crystal & space group & system & theory & remark & result & measured \\
\hline
barium gold phosphide BaAu2P2 & I4/mmm & - & DFT-r2SCAN & - & N(E) within ~0.2 eV of EF 0.191 states/eV per atom & - \\
Re-Rh-Al compound ReRh2Al3 & P4/mmm & - & PBEsol+DMFT & - & maximum long-time d-shell magnetic moment in the paramagnetic phase 0.034 Bohr magnetons; maximum instantaneous local moment of a d shell 1.120 Bohr magnetons; quasiparticle mass enhancement 1.027 & - \\
Sc-Pt-Ni-Ga compound ScPtNiGa & P-6m2 & - & PET-OMat-S (machine-learned potential) & - & formation energy from the elements -0.79 eV per atom & - \\
BaMgGeSe4 & P4/nbm & - & DFT (LDA) & doubtful: it includes the strain energy of another functional's geometry & formation energy from the elements -1.08 eV per atom & - \\
HfO2 & P42/nmc & +4.5% uniaxial strain along [001] & MACE-MPA-0 (machine-learned potential) & - & cell volume per atom 11.7 Å^3/atom & unstrained HfO2 (P21/c): volume 11.53 Å³/atom (diffraction) \\
Cs2RbMg3H9 & R-3m & -3% uniaxial strain along [11-20] & SG4 & - & ΔE vs. the undeformed cell 2.342 meV atom⁻¹; uniaxial tensile stress (negative in compression) -1.534 GPa & - \\
Sc-Ir-Rh compound ScIrRh6 & Fm-3m & - & PET-MAD-S 1.6 (machine-learned potential) & without LO-TO splitting & ω_max(Γ) 261 cm⁻¹ & - \\
AlBN2 & Cm & 3 GPa & HSE06+BSE & - & Eb^exc of the direct-exciton ground state 0.399 eV; first bright exciton energy EX 4.439 eV; index of refraction at 589 nm (excitons included) 2.324 & - \\
potassium scandium niobium oxide K3ScNb2O8 & P-3m1 & - & MACE-MPA-0 (machine-learned potential) & without LO-TO splitting & ω_max(Γ) 858 cm⁻¹ & - \\
lutetium cobalt silicide LuCoSi & P4/nmm & - & vdW-DF & - & N(E) within ~0.2 eV of EF 0.764 states/eV per atom & - \\
ordered Al0.8Ga0.2N & Immm & (001) biaxial strain, ε = -2.4% & DFT-PBEsol & - & ΔE vs. the undeformed cell 20.88 meV atom⁻¹; mean in-plane stress σ∥ (positive = tensile) -17.04 GPa & - \\
rhombohedral KNbO3 & R3m & (11-20) biaxial strain, ε = -2% & r2SCAN+D3(BJ) & without LO-TO splitting & ω_max(Γ) 578 cm⁻¹ & unstrained KNbO3 (R3m): highest zone-centre phonon 600 cm⁻¹ (A1(TO) frequency) \\
Cu4Zn2Si2Se5S3 & P1 & +2.25% [001]/[100] shear strain & CHGNet 0.3.0 (machine-learned potential) & - & ΔE vs. the undeformed cell 0.306 meV atom⁻¹; τ_shear 0.204 GPa & - \\
In2Ga2As3Sb & P3m1 & 2 GPa & SevenNet-0 (machine-learned potential) & without LO-TO splitting & ω_max(Γ) 225 cm⁻¹ & - \\
Ta-Ag-Cu compound TaAgCu4 & F-43m & - & PET-OMAD-S (machine-learned potential) & - & min. optical phonon freq. at Γ (imag. as negative) 79.69 cm⁻¹ & - \\
Bi2Sb2S3Te3 & R-3m & - & PET-MAD-S 1.6+D3(BJ) (machine-learned potential) & - & min. optical phonon freq. at Γ (imag. as negative) 17.89 cm⁻¹ & - \\
calcium magnesium oxide Ca3MgO4 & Cmmm & uniaxial [001] strain of -1.6% & DFT-r2SCAN & - & calculated bandgap 4.42 eV & - \\
InTaO4 & C2/m & - & DFT-r2SCAN & - & unit cell dimension a 13.25 Å; cell parameter along the b axis 3.889 Å; c-axis length 6.950 Å; calculated density 6.993 g/cm³; average nearest-neighbor distance 1.945 Å; β (conventional cell) 107.4 ° & - \\
PbSi4C & Imm2 & uniaxial [010] strain of -2.4% & DFT-PBEsol & without LO-TO splitting & ω_max(Γ) 640 cm⁻¹ & - \\
titanium nitride TiN & Pm-3m & - & PET-OMAD-S (machine-learned potential) & - & longitudinal wave velocity of the polycrystalline aggregate 8.457 km/s; polycrystalline transverse sound velocity 4.336 km/s; Debye temperature derived from elastic moduli 643.5 K & TiN (B1, Fm-3m): Debye temperature 636 K (calorimetric, computed per mole of metal atoms, not per mole of all atoms, low-temperature specific heat); TiN (Fm-3m): longitudinal speed of sound 9.4 km/s (Brillouin scattering), transverse speed of sound 5.72 km/s (Brillouin scattering) \\
lanthanum scandium indium oxide LaScIn2O6 & R-3 & +1.6% axial strain along [11-20] at fixed cross-section & DFT-HSE06 & - & calculated bandgap 4.30 eV & - \\
ordered In0.75Al0.25P & I-42m & -2.4% biaxial (100) strain at constant perpendicular cell length & DFT-r2SCAN & without LO-TO splitting & ω_max(Γ) 446 cm⁻¹ & - \\
indium niobium oxide InNbO4 & P2/c & - & DFT-PBEsol & - & static εr 20.9 & - \\
yttrium rhodium carbide YRhC2 & Amm2 & uniaxial [010] strain of -2% & DFT-HSE06 & without LO-TO splitting & ω_max(Γ) 1505 cm⁻¹ & - \\